Simulation summary

When FeNaO6Cl (P312) is calculated with DFT (PBEsol), the volume is 11.0 A^3/atom.
We ran HSE06+D3(BJ) on PbGe5P6 (Cm) and found that its volume is 21.5 A^3/atom.
We ran DFT (PBEsol) on B2NP (P-4m2) (-1.5% biaxial strain in the (110) plane) and found that its volume is 8.3 A^3/atom.
We ran r2SCAN meta-GGA on Pb2AlNbO6 (P4/mmm) and found that its volume is 12.2 A^3/atom.
When ordered Cs0.5Li2.5Bi (P3m1) is calculated with PET-OMat-S+D3(BJ) (machine-learned potential), the volume is 26.6 A^3/atom.
We ran SevenNet-0 (machine-learned potential) on In6Sr4O12Te (I-43m) and found that its volume is 24.0 A^3/atom.
We ran PET-OMAD-S (machine-learned potential) on NiSrF6 (R-3m) (at 4 GPa) and found that its volume is 11.4 A^3/atom. Experiment gives NiSrF6 (R-3m) at ambient pressure a volume of 12.02 Å³/atom (diffraction).
We ran r2SCAN meta-GGA on Cu3NiLa2 (Pmm2) and found that its volume is 20.2 A^3/atom.
We ran PET-OMat-S (machine-learned potential) on SnRuLu (P4/nmm) and found that its volume is 22.3 A^3/atom.
We ran SevenNet-l3i5 (machine-learned potential) on SrMgZnSi2 (I-4m2) and found that its volume is 20.7 A^3/atom.
When Mo4Si2CN (P-3m1) is calculated with r2SCAN meta-GGA, the volume is 12.6 A^3/atom.
When Cd5HgSe2Te4 (P3m1) is calculated with TM, the volume is 32.4 A^3/atom.
We ran SG4 on NiScGe (P63mc) and found that its volume is 15.2 A^3/atom.
We ran r2SCAN meta-GGA on Mg5CaP4 (P-3m1) and found that its volume is 20.5 A^3/atom.
When TiZnIn2 (P4/mmm) is calculated with PET-OMAD-S (machine-learned potential), the volume is 18.2 A^3/atom.
We ran HSE06 hybrid DFT on MoMnTa8 (P-1) (at 10 GPa) and found that its volume is 16.4 A^3/atom.
We ran rev-vdW-DF2 on LiLaTe2 (R-3m) and found that its volume is 31.1 A^3/atom.
When BiLu2AsO8 (C2) (-2.4% biaxial strain in the (001) plane) is calculated with DFT (PBEsol), the volume is 11.7 A^3/atom.
We ran PET-OMat-S (machine-learned potential) on Ca2SrAs2 (P-3m1) (+1.2% biaxial strain in the (0001) plane) and found that its volume is 31.4 A^3/atom.
We ran PET-OMat-S (machine-learned potential) on GeSi3C3Sn (Amm2) and found that its volume is 14.3 A^3/atom.
We ran PET-OMAD-S (machine-learned potential) on AgCu2Ga (P-6m2) and found that its volume is 13.8 A^3/atom.
We ran DFT (PBEsol) on MgZnS2 (I-42d) and found that its volume is 20.8 A^3/atom.
When Pd6VTiSc4 (C2/m) is calculated with DFT (PBEsol), the volume is 16.6 A^3/atom.
We ran HSE06 hybrid DFT on WS (tungsten monosulfide) (I41md) and found that its volume is 14.2 A^3/atom.
When GaIn2Ru6Hf3 (Immm) is calculated with DFT (PBEsol), the volume is 15.8 A^3/atom.
When Li2InGaSe4 (I-4) (+1% uniaxial strain along [001]) is calculated with r2SCAN meta-GGA, the volume is 24.9 A^3/atom.
We ran rVV10 on VReS3Te (P3m1) and found that its volume is 20.3 A^3/atom.
We ran r²SCAN-L on InNi3 (P63/mmc) and found that its volume is 12.9 A^3/atom.
When CdZn3S2Se2 (P3m1) is calculated with Stillinger-Weber (force field), the volume is 22.5 A^3/atom.
We ran PET-MAD-S 1.6 (machine-learned potential) on ZnMgK2F6 (Fm-3m) and found that its volume is 12.9 A^3/atom.
We ran HSE06 hybrid DFT on Ta3Ru (Cmcm) and found that its volume is 16.7 A^3/atom.
When Au2Pd3La (P6/mmm) is calculated with r²SCAN+SOC, the volume is 19.4 A^3/atom.